DFT results

compound & space group & theory & remark & energy of formation [eV/atom] & experiment \\
\hline
orthorhombic Al$_2$IrY & Cmcm & PET-OMat-S (machine-learned potential) & - & -0.86 & - \\
GeZr2S3Se3 & P3m1 & rVV10 & - & -1.05 & - \\
Zr4InB2S & P-6m2 & DFT (r2SCAN) & - & -0.97 & - \\
cubic Ba$_2$NbO$_6$Sn & Fm$\bar{3}$m & SCAN+rVV10 & - & -2.83 & - \\
orthorhombic BaGa$_2$In$_2$Mg$_4$Sr & Amm2 & r2SCAN+SOC & - & -0.39 & - \\
hexagonal PPdTi & P$\bar{6}$2m & DFT (PBEsol) & - & -1.02 & - \\
tetragonal InSbTe$_2$ & P4/mmm & MACE-MPA-0 (machine-learned potential) & - & -0.17 & - \\
rhombohedral In$_2$SbSn & R3m & DFT-LDA & doubtful: it includes the strain energy of another functional's geometry & 0.07 & - \\
Ta2Nb2C3 & R3m & DFT (PBEsol) & - & -0.62 & - \\
B1 CaO & - & revTPSS & - & -3.02 & formation enthalpy = -151.9 kcal/mol (rock-salt, 298 K) \\
tetragonal Al$_3$Rh$_4$Ti & P4/mmm & PET-OMAD-S (machine-learned potential) & - & -1.06 & - \\
tetragonal Cu$_4$GaMgZn$_2$ & P4/mmm & optPBE-vdW & - & -0.09 & - \\
monoclinic CrFeMn$_2$Zr$_2$ & C2/m & MACE-MPA-0 (machine-learned potential) & - & -0.21 & - \\
Tb2O2S & P-3m1 & DFT (PBEsol) & - & -3.20 & formation enthalpy = -1763 kJ/mol (powder, average of compiled experimental values) \\
monoclinic IrRh$_2$V$_3$ & C2/m & rVV10 & doubtful: it includes the strain energy of another functional's geometry & -0.38 & - \\
Zr6ScGa2N3 & C2/m & optB86b-vdW & doubtful: it includes the strain energy of another functional's geometry & -1.12 & - \\